Calculated properties

Formula & Symmetry & Case & Functional & Theoretical band gap [eV] & experimental value \\
\hline
M'-YTaO$_4$ & P2/c, no. 13 & -0.5% biaxial strain in the (010) plane & EV93 & 4.34 & YTaO4 (P2/c): optical gap = 5.1 eV (at an unstated temperature, from absorption and luminescence, on a powder) \\
NaCaLuH$_6$ & P-6, no. 174 & -1.5% biaxial strain in the (0001) plane, other dimensions held & HSE & 4.22 & - \\
NaSbTe$_2$ & R-3m, no. 166 & - & HSE & 1.14 & NaSbTe2 (alloy, Fm-3m): band gap = 0.47 eV \\
Zn$_4$STe$_3$ & Pmm2, no. 25 & - & GW (G₀W₀@r2SCAN) & 2.07 & - \\
Ru$_4$CoAl$_5$ & P4/mmm, no. 123 & - & PBEsol+DMFT & 0.00 & - \\
Sr$_2$Ir$_2$ZnCd$_3$ & Pm, no. 6 & - & HSE & 0.00 & - \\
Rb$_2$H$_2$S & C2/c, no. 15 & - & r²SCAN & 3.67 & - \\
WPdPt & Cmcm, no. 63 & +1.2% biaxial strain in the (100) plane & revTPSS & 0.00 & - \\
InAl$_3$N$_4$ & R3m, no. 160 & +3.6% biaxial strain in the (0001) plane, other dimensions held & GGA-PBEsol & 1.25 & - \\
Ti2ZrZn3 & P4/mmm & - & r2SCAN+SOC & 0.00 & - \\
Pb$_2$CdI$_6$ & P-31m, no. 162 & - & r2SCAN+rVV10 & 2.55 & - \\
BaGa & R-3m & +3% uniaxial strain along [11-20], other dimensions held & HSE & 0.00 & - \\
Sr2SnO4 & P21/m & - & PBEsol+D3(BJ) & 2.50 & Sr2SnO4 (Cmce): optical gap = 4.6 eV (roughly, at an unstated temperature, by optical absorption) \\
CsRbSn$_2$O$_3$ & R-3m, no. 166 & at 3 GPa & GW (G₀W₀@HSE06) & 2.06 & - \\
Ba$_2$SrPbSe$_4$ & P2/m, no. 10 & - & RS-DDH+SOC & 2.75 & - \\
Ga$_2$Al$_3$O$_8$ & C2/m, no. 12 & -1% biaxial strain in the (010) plane & HSE & 0.00 & - \\